When Ag3Al intermetallic in C2/c is calculated with r²SCAN, the cell parameter a is 10.03 Å, the lattice parameter b is 5.656 Å and the lattice constant c is 5.094 Å.

When BLiO5U in P21/c is calculated with GGA-PBEsol, the cell parameter a is 5.792 Å, the lattice parameter b is 10.56 Å and the lattice constant c is 6.823 Å.

We ran GGA-PBEsol on FeCo2Ni2 intermetallic in P-1 and found that its cell parameter a is 2.455 Å, its lattice parameter b is 4.248 Å, its lattice constant c is 5.525 Å, its ρ is 9.181 g/cc, its mean NN distance is 2.448 Å and its average distance from Ni to its 12 nearest neighbors is 2.461 Å.

When Pd substituting for Ge in Ge in P-3m1 (1 in 36) is calculated with r²SCAN, the cell parameter a is 3.996 Å, the lattice constant c is 6.589 Å, the average bond length at the dopant site (4 nearest neighbors) is 2.414 Å and the change in average atomic volume is -0.011 %.

When BaIrNiCu in R3m is calculated with GGA-PBEsol, the cell parameter a is 4.212 Å, the lattice constant c is 15.96 Å, the ρ is 9.178 g/cc, the mean NN distance is 2.565 Å and the closest atom–atom distance is 2.438 Å.

We ran r²SCAN on the Pt_{Ca} defect in CaTi2O4 (calcium titanium oxide) in Cmcm (sublattice concentration 1/6) and found that its cell parameter a is 3.050 Å, its lattice parameter b is 9.732 Å, its lattice constant c is 10.17 Å, its average bond length at the dopant site (6 nearest neighbors) is 2.450 Å and its change in average atomic volume is 0.993 %.

We ran r²SCAN on Sb substituting for Se in ZnAlAsSe in R3m (1 in 7) and found that its cell parameter a is 4.033 Å, its lattice constant c is 19.71 Å, its average bond length at the dopant site (4 nearest neighbors) is 2.579 Å and its change in average atomic volume is 1.650 %.

We ran r²SCAN on the S_{N} defect (site 2 of 2) in CCr4N3Nb4 in Amm2 (sublattice concentration 1/6) and found that its cell parameter a is 3.066 Å, its lattice parameter b is 6.146 Å, its lattice constant c is 14.91 Å, its average bond length at the dopant site (6 nearest neighbors) is 2.351 Å and its change in average atomic volume is 4.473 %.

When the Ni_{Au} defect in TiAu2 intermetallic in I4/mmm (sublattice concentration 1/18) is calculated with r²SCAN, the cell parameter a is 3.418 Å, the lattice constant c is 8.530 Å, the average bond length at the dopant site (10 nearest neighbors) is 2.749 Å and the change in average atomic volume is -1.548 %.

We ran r2SCAN+D3(BJ) on the As_{Se} defect (next to 3 Bi) in Ca2Bi2Se5 (calcium bismuth selenide) in P-3m1 (5% As doping) and found that its cell parameter a is 4.152 Å, its lattice constant c is 16.51 Å, its average bond length at the dopant site (3 nearest neighbors) is 2.822 Å and its change in average atomic volume is -0.979 %.

We ran r²SCAN on the Se_{Ti} defect in antiferrodistortive STO (sublattice concentration 1/8) and found that its cell parameter a is 5.529 Å, its lattice constant c is 7.867 Å, its average bond length at the dopant site (6 nearest neighbors) is 2.006 Å and its change in average atomic volume is 0.925 %.

When ordered Ba0.5Sr0.5Au2 in P6/mmm is calculated with r²SCAN, the cell parameter a is 4.806 Å, the lattice constant c is 8.039 Å, the ρ is 10.46 g/cc, the mean NN distance is 2.993 Å and the closest atom–atom distance is 2.775 Å.

We ran r²SCAN on the Sb_{Se} defect (site 4 of 8) in ordered Cd0.875Hg0.125Se in P3m1 (sublattice concentration 1/24) and found that its cell parameter a is 4.344 Å, its lattice constant c is 28.54 Å, its average bond length at the dopant site (4 nearest neighbors) is 2.730 Å and its change in average atomic volume is 0.683 %.

When SrAgCrTe3 (strontium silver chromium telluride) in P21/m is calculated with r²SCAN, the cell parameter a is 8.328 Å, the lattice parameter b is 4.280 Å, the lattice constant c is 9.731 Å, the ρ is 6.236 g/cc, the mean NN distance is 2.884 Å and the β (conventional cell) is 104.6 °.

When the Mo_{Ta} defect in Ta2RhC (tantalum rhodium carbide) in R-3m (sublattice concentration 1/14) is calculated with r²SCAN, the cell parameter a is 3.060 Å, the lattice constant c is 20.35 Å, the average bond length at the dopant site (3 nearest neighbors) is 2.113 Å and the change in average atomic volume is -0.431 %.

When molybdenum diarsenide in C2/m is calculated with r²SCAN, the cell parameter a is 9.070 Å, the lattice parameter b is 3.325 Å and the lattice constant c is 7.743 Å. Measurements on it find a = 9.064, b = 3.295, c = 7.715 Å (on the paper's own axes).

When the N_{O} defect (site 1 of 3) in O5SeU in P21/m (sublattice concentration 1/20) is calculated with rVV10, the cell parameter a is 4.277 Å, the lattice parameter b is 9.486 Å, the lattice constant c is 5.327 Å, the mean distance between the dopant and the closest atom is 1.832 Å and the change in average atomic volume is 0.125 %.

When the In_{Al} defect (next to 9 Al and 3 Ni) in nickel monoaluminide in P-3m1 (sublattice concentration 1/27) is calculated with GGA-PBEsol, the cell parameter a is 2.687 Å, the lattice constant c is 12.40 Å, the average bond length at the dopant site (12 nearest neighbors) is 2.734 Å and the change in average atomic volume is 1.397 %.

We ran r²SCAN on the Mn_{V} defect in TiVO3 (titanium vanadium oxide) in R3c (sublattice concentration 1/8) and found that its cell parameter a is 5.053 Å, its lattice constant c is 14.01 Å, its average bond length at the dopant site (6 nearest neighbors) is 2.132 Å and its change in average atomic volume is 0.517 %.

When ordered Ge0.3125Si0.6875 in Cm is calculated with r²SCAN, the cell parameter a is 25.50 Å, the lattice parameter b is 3.896 Å and the lattice constant c is 6.748 Å.

When vanadium substituting for chromium in AlB2Cr2 MAB phase (25% V doping) is calculated with r²SCAN, the cell parameter a is 2.934 Å, the lattice parameter b is 11.04 Å, the lattice constant c is 2.940 Å, the average bond length at the dopant site (6 nearest neighbors) is 2.190 Å and the change in average atomic volume is 2.246 %.

When the F_{O} defect (next to 1 Si) in HfO8SiTi2 in P2 (sublattice concentration 1/16) is calculated with r²SCAN, the cell parameter a is 4.567 Å, the lattice parameter b is 5.424 Å, the lattice constant c is 4.905 Å, the mean distance between the dopant and the closest atom is 1.811 Å and the change in average atomic volume is 1.316 %.

We ran r²SCAN on the Zr_{Ti} defect in titanium(III) oxide in Immm (12.5% Zr doping) and found that its cell parameter a is 3.010 Å, its lattice parameter b is 3.964 Å, its lattice constant c is 9.112 Å, its average bond length at the dopant site (6 nearest neighbors) is 2.115 Å and its change in average atomic volume is 3.527 %.

We ran GGA-PBEsol on Cr5Al intermetallic in Cmmm (remark: doubtful) and found that its cell parameter a is 4.076 Å, its lattice parameter b is 12.11 Å, its lattice constant c is 2.891 Å, its ρ is 6.680 g/cc, its mean NN distance is 2.448 Å and its closest atom–atom distance is 2.433 Å.